Calculations on pyrite-type MgTe2 (-0.75% biaxial strain in the (111) plane) with HSE06@PBE yield a calculated smallest valence-to-conduction band gap at the same k-point of 1.765 eV.

Calculations on NaCl-type YSe with DFT (r2SCAN) yield an average volume per atom of 23.9 A^3/atom. Experimentally, YSe (Fm-3m) has a volume of 23.76 Å³/atom (diffraction).

With DFT (r2SCAN), we obtain for full-Heusler TiCo2Sn an average volume per atom of 13.9 A^3/atom. As measured, it has a volume of 14.02 Å³/atom (diffraction).

With HSE06@PBE, we obtain for GaAl3B2P6 (space group Cm) (-4.5% biaxial strain in the (100) plane) a calculated smallest valence-to-conduction band gap at the same k-point of 1.155 eV.

With PBE+D3(BJ), we obtain for MoVS2Te2 (space group P-6m2) an average volume per atom of 20.0 A^3/atom.

With PBE+D3(BJ), we obtain for W2Se3Te (space group P-6m2) (P3m1 order with 9% unlike pairs) a calculated bandgap of 0.64 eV.

With DFT (r2SCAN), we obtain for TaSi2 (space group Fm-3m) (remark: doubtful: it includes the strain energy of another functional's geometry) an enthalpy of formation of 0.48 eV per atom. When TaSi2 (P6222) is measured, the formation enthalpy is -28 kcal/mol (298 K).

Calculations on Gd2O2Se (space group P-3m1) (-0.75% uniaxial strain along [0001]) with DFT (PBEsol) yield a lowest optical phonon frequency at Γ (imaginary shown as negative) of 104.0 1/cm.

Calculations on In4Te2SeS (space group P3m1) (-4.5% biaxial strain in the (0001) plane) with PBE+D3(BJ) yield a conduction-band effective mass of 0.09 m₀.

Calculations on FeIrP (space group Amm2) (-1% biaxial strain in the (001) plane) with PET-OMat-S (machine-learned potential) yield an average volume per atom of 12.7 A^3/atom.

With DFT (r2SCAN), we obtain for a 2D sheet of BiGe2SbS5 (on the lattice of InGe2SbS5) (remark: doubtful) a CBM depth below vacuum of 4.60 eV.

With optB88-vdW, we obtain for W2Mo5 (space group C2/m) (-1.5% uniaxial strain along [001]) a DOS within ~0.2 eV of EF of 0.578 states/eV per atom.